SrSiV2O8 [P-3, trigonal], (11-20) surface, 7.9 Å thick layer | HISS (remark: doubtful: it includes the strain energy of another functional's geometry) | surface formation energy 2.9 J/m²
TiBiSe2 [P-6m2, hexagonal] | r²SCAN | lattice constant a 3.554 Å | unit cell dimension c 9.007 Å | ρ_calc 6.991 g/cm^3 | average nearest-neighbor distance 2.669 Å | minimum nearest-neighbour distance 2.578 Å
ordered Zr0.2Ti0.8N [I4/m, tetragonal], oxygen-on-nitrogen substitution (next to 5 Ti and 1 Zr), substitution level 1/15 | GGA-PBEsol | lattice constant a 6.781 Å | unit cell dimension c 4.306 Å | mean distance between the dopant and its 6 nearest neighbours 2.236 Å | lattice volume change on a per-atom basis 0.293 %
CaCo2Si2 [I4/mmm, tetragonal], (100) surface, 7.7 Å thick layer | PET-OMat-S (machine-learned potential) | surface formation energy 1.7 J/m²
CdInGaO4 [Cm, monoclinic], fluorine-on-oxygen substitution (next to 2 Cd, 1 Ga and 1 In), substitution level 1/16 | r²SCAN | lattice constant a 10.97 Å | cell length b 6.197 Å | unit cell dimension c 6.389 Å | mean distance between the dopant and its 4 nearest neighbours 2.332 Å | lattice volume change on a per-atom basis 1.903 %
wurtz-stannite Ag2CdGeS4, gallium-on-silver substitution, substitution level 1/8 | GW (G₀W₀@HSE06) | calculated largest gap near EF 1.982 eV | calculated energy separation between the highest filled and lowest empty states 1.982 eV [measured: undoped Ag2CdGeS4 (Pna21): band gap = 2.32 eV (UV/vis/NIR diffuse reflectance)]
KYTe4 [P4/nbm, tetragonal] | GGA-PBEsol | G_VRH 16.75 GPa | Hill Young's modulus EH 42.21 GPa | single-crystal elastic constant C11 65.80 GPa | single-crystal elastic constant C12 38.58 GPa | single-crystal elastic constant C13 11.60 GPa | single-crystal elastic constant C33 35.03 GPa
Ni2MnIn [Fm-3m], (110) surface, 8.4 Å film | AM05 | density of states within about 0.2 eV of the Fermi energy 0.686 states/eV per atom | spin polarization P close to the Fermi level -17.52 % | maximum atom-resolved spin moment 3.904 μ_B
ordered MoSe1.5Te0.5 [R3m, rhombohedral], neutral tellurium vacancy, 24 atoms per supercell, pure elements as reference | N12 (remark: doubtful: it includes the strain energy of another functional's geometry) | defect formation energy 2.6 eV
TiVRhGa [F-43m, cubic] | HSE | net spin moment 0.8 μ_B/atom
Sr3Pd7In2 [R-3m], Ba substituting for Sr (20-fold site), 1 in 12 | rMS-RPBEl (remark: doubtful: it includes the strain energy of another functional's geometry) | energy of substitution 0.2 eV
ordered PbSe0.25Te0.75 [Cmmm, orthorhombic] | SevenNet-0 (machine-learned potential) | incompressibility 38 GPa